Simulation summary

Hf3Pd (P63/mmc, no. 194), at a pressure of 5 GPa; optB88-vdW; density of states within about 0.2 eV of the Fermi level: 1.047 states/eV per atom
MgTlGe (P63mc, no. 186); DFT-PBEsol; density: 6.801 g/cm³; mean distance to the nearest neighbour: 2.810 Å; lattice constant a: 4.470 Å; lattice constant c: 8.505 Å; mean distance from the Mg site to its 9 nearest neighbours: 3.154 Å
GdLaRu4Si4 (Cmmm, no. 65); MACE-MPA-0 (machine-learned potential); energy of formation: -0.90 eV per atom
Hf2CN (R-3m, no. 166), uniaxial ε_[100] = +1%, ε_⊥ = 0; DFT-PBE; mean distance to the nearest neighbour: 2.296 Å; shortest distance from Hf to its first shell of neighbours: 2.290 Å; longest distance from Hf to its first shell of neighbours: 2.328 Å
TlBe2BO3F2 (R32, no. 155); DFT-PBE; density: 4.473 g/cm³; mean distance to the nearest neighbour: 1.627 Å; lattice constant a: 4.471 Å; lattice constant c: 20.53 Å; mean distance from the Tl site to its 6 nearest neighbours: 2.890 Å [experiment: a = 4.439, c = 19.942 Å (293 K, diffraction)]
AlPb2BiO6 (Fm-3m); SevenNet-l3i5 (machine-learned potential); energy of formation: -1.39 eV per atom
CoNiGeSi (Pmn21, no. 31); SevenNet-l3i5 (machine-learned potential); shear modulus (Hill average): 46.08 GPa; Young's modulus (Hill average): 126.5 GPa
CuMnAs (Pmm2, no. 25), under biaxial strain of +0.5% in the (001) plane; DFT-PBEsol; density of states within about 0.2 eV of the Fermi level: 0.623 states/eV per atom; spin polarisation near the Fermi level: 11.81 %; largest spin moment on one atom: 3.254 μB; energy relative to the unstrained cell: 0.292 meV/atom; mean in-plane stress, positive in tension: 0.922 GPa [experiment: CuMnAs (Pnma): ordered moment = 4.3 μB (for Mn, give or take 0.2, at 6 K, by neutron diffraction, on a single crystal of Cu₀.₉₈Mn₀.₉₆As)]
chalcopyrite magnesium silicon diphosphide, +3% (001) biaxial strain, out-of-plane dimension fixed; DFT (LDA); hole mass (harmonic mean over directions): 0.307 m_e
BiSbTe3, freestanding sheet, biaxial in-plane strain ε = -3%; DFT-PBEsol; hole mass (harmonic mean over directions): 0.222 m_e; energy relative to the unstrained cell: 14.26 meV/atom; mean in-plane stress, positive in tension: -2.510 N/m
ZnHg5Te6 (P31m, no. 157); Stillinger-Weber (force field); shear modulus (Hill average): 15.33 GPa; Young's modulus (Hill average): 41.20 GPa; elastic constant C11: 65.69 GPa; elastic constant C12: 34.74 GPa; elastic constant C13: 31.56 GPa; elastic constant C33: 68.37 GPa
HfZrC2 (Fd-3m); DFT-PBEsol; density: 9.758 g/cm³; mean distance to the nearest neighbour: 2.317 Å; lattice constant a: 9.282 Å
Ge2S3Se (P3m1, no. 156); rev-vdW-DF2; energy of formation: -0.27 eV per atom
vanadium oxyphosphate (C2/m, no. 12); DFT-HSE06; computed band gap: 3.28 eV
LiCu4PAs2 (P4/mmm), at 16 GPa; LAK; density of states within about 0.2 eV of the Fermi level: 0.266 states/eV per atom
AgBiO2 (P4mm), at 1.5 GPa; DFT-HSE06; computed smallest direct gap: 1.492 eV